cubic Li2RuAl intermetallic (space group F-43m) by DFT-PBEsol → bulk elastic modulus 90 GPa
MgCdS2 (space group R-3m) by DFT-PBE → minimum optical phonon frequency ω_min at the Γ point (imaginary modes negative) 106.5 cm^-1
4H-zinc(II) sulfide, -2.25% biaxial strain in the (0001) plane by DFT-PBEsol (remark: without LO-TO splitting) → highest Γ-point phonon frequency 349 cm^-1; vs experiment: unstrained ZnS (F-43m): highest zone-centre phonon 277 cm⁻¹ (Raman scattering at room temperature)
Al3As2Sb (space group P3m1), +1% biaxial strain in the (0001) plane, other dimensions held by r2SCAN+D3(BJ) → directionally averaged hole effective mass (harmonic mean) 0.302 m_0, E_strained − E_unstrained 2.517 meV/atom, mean in-plane stress σ∥ (positive = tensile) 1.650 GPa